First-principles data

ordered InP$_{0.5}$As$_{0.5}$ [P3m1], -2.4% biaxial strain in the (0001) plane by GFN1-xTB (tight binding) => lowest zone-centre optic mode frequency (negative when imaginary) 14.72 cm-1
tetraindium tritelluride (In$_{4}$Te$_{3}$) [R$\bar{3}$m] by vdW-DF3-opt1 => E$_{form}$ -0.27 eV/atom [measured: In4Te3 (Pnnm): formation enthalpy = -235.5 kJ/mol (powder, 298.15 K, bomb calorimetry of the reaction with Te to InTe)]
PdAl$_{2}$Se$_{4}$ [P$\bar{4}$2m] by LAK => density of states within about 0.2 eV of the Fermi energy 0.676 states/eV per atom
FeMn$_{3}$B$_{2}$ [Fmm2], -1% biaxial strain in the (001) plane by GGA-PBEsol => density of states within about 0.2 eV of the Fermi energy 0.914 states/eV per atom, strain energy E$_{s}$ 2.068 meV/atom, mean in-plane normal stress in the tension-positive convention -4.512 GPa
ZnLa3O [Pm-3m] by vdW-DF2 => E$_{form}$ -1.42 eV/atom
ordered GaTa$_{0.5}$Nb$_{0.5}$O$_{4}$ [P2] by mBEEF (remark: doubtful) => harmonic average of the effective mass of holes over crystal directions 1.599 mₑ
MgLu$_{3}$N [Pm$\bar{3}$m] by HSE => lowest zone-centre optic mode frequency (negative when imaginary) 88.35 cm-1
Sc$_{2}$NiZn [Fm$\bar{3}$m] by r²SCAN => density of states within about 0.2 eV of the Fermi energy 0.629 states/eV per atom, ⟨v$_{F}$⟩ 4.659 10⁵ m/s, polarization-averaged intraband plasma energy 4.716 eV, product of resistivity and electron mean free path, averaged over directions 11.18 10⁻¹⁶ Ω m²
ScY$_{4}$N$_{5}$ [I4/m] by MN12-SX => calculated VBM–CBM gap 1.35 eV
AgZn2AlSe3S [Cm] by HSE (remark: doubtful: it includes the strain energy of another functional's geometry) => enthalpy of mixing ΔH$_{mix}$ from the I$\bar{4}$2m end members AgZn$_{2}$AlSe$_{4}$ and AgZn$_{2}$AlS$_{4}$ 4.175 meV/atom
Pb4PtS4Se [R-3m] by rev-vdW-DF2 => E$_{form}$ -0.49 eV/atom
moganite (silica) by r²SCAN => average distance d$_{avg}$ from Si to the 4 nearest atoms 1.614 angstrom
LaNiCu$_{2}$ [R$\bar{3}$m], on the lattice of SrNiCu2 by SCAN => density of states within about 0.2 eV of the Fermi energy 0.831 states/eV per atom, ⟨v$_{F}$⟩ 2.741 10⁵ m/s
Zr$_{2}$N [I4$_{1}$/amd], +4.5% biaxial strain in the (001) plane, other dimensions held by GGA-PBEsol (remark: without LO-TO splitting) => top zone-centre optical mode 529 cm-1
LiSr$_{2}$AgO$_{4}$ [P4/mmm], +3% uniaxial strain along [001], other dimensions held by r²SCAN+rVV10 => strain energy E$_{s}$ 6.348 meV/atom, σ$_{uniaxial}$ (tensile > 0) 4.856 GPa
Ta$_{2}$WAl$_{3}$ [R$\bar{3}$m] by SevenNet-l3i5 (machine-learned potential) => lowest zone-centre optic mode frequency (negative when imaginary) 75.62 cm-1
NaScSTe [Cc] by GGA-PBEsol (remark: doubtful: it relaxed to a cell whose proportions differ from the given one's by over 8%) => B$_{0}$ 30 GPa
Ga2Al3P5 [I-4m2], at 3 GPa by HISS => lowest zone-centre optic mode frequency (negative when imaginary) 97.51 cm-1
TiTaNi$_{2}$Al$_{4}$ [Pmm2], -1% uniaxial strain along [001] by HSE => calculated VBM–CBM gap 0.00 eV
Mo$_{5}$Cu [P4/mmm] by r²SCAN => ρ(300 K) 40.2 μΩ-cm
LiIn2SbS2 [I-4m2] by GGA-PBEsol => Voigt–Reuss–Hill shear modulus 16.80 GPa, Hill Young's modulus E$_{H}$ 43.88 GPa, stiffness matrix element C11 79.14 GPa, stiffness matrix element C12 25.80 GPa, stiffness matrix element C13 31.82 GPa, stiffness matrix element C33 34.36 GPa
PdPtAgGa [I4/mmm] by r²SCAN+SOC => volume per atom 15.3 Å3/atom
Ba$_{2}$SrSb$_{2}$ [P$\bar{3}$m1] by r²SCAN => volume per atom 43.1 Å3/atom
Hf5Cu [P4/mmm] by GGA-PBEsol => volume per atom 19.8 Å3/atom
Hf$_{2}$CoP [Amm2] by r²SCAN => density of states within about 0.2 eV of the Fermi energy 0.926 states/eV per atom, ⟨v$_{F}$⟩ 2.557 10⁵ m/s, polarization-averaged intraband plasma energy 3.435 eV, product of resistivity and electron mean free path, averaged over directions 11.88 10⁻¹⁶ Ω m²
AuGaS$_{2}$ [I$\bar{4}$2m] by GGA-PBEsol => ε$_{s}$ 9.8
ScAu$_{2}$Zn [P4/mmm] by GGA-PBEsol => B$_{0}$ 124 GPa
K$_{2}$TlVSe$_{4}$ [I$\bar{4}$2m] by PET-OMat-S+D3(BJ) (machine-learned potential) => stiffness matrix element C11 40.97 GPa, stiffness matrix element C12 10.08 GPa, stiffness matrix element C13 9.87 GPa, stiffness matrix element C33 55.64 GPa, stiffness matrix element C44 -1.44 GPa
In5P4As [Imm2] by GFN1-xTB (tight binding) => Debye temperature derived from elastic moduli 244.3 K
WRu5 [P-62m] by HSE => volume per atom 13.6 Å3/atom
AgMg4Zn [Cmmm] by rVV10 => density of states within about 0.4 eV of the Fermi energy 0.346 states/eV per atom
CdAl$_{4}$Sb$_{4}$S [R3m] by r²SCAN+rVV10 => E$_{form}$ -0.37 eV/atom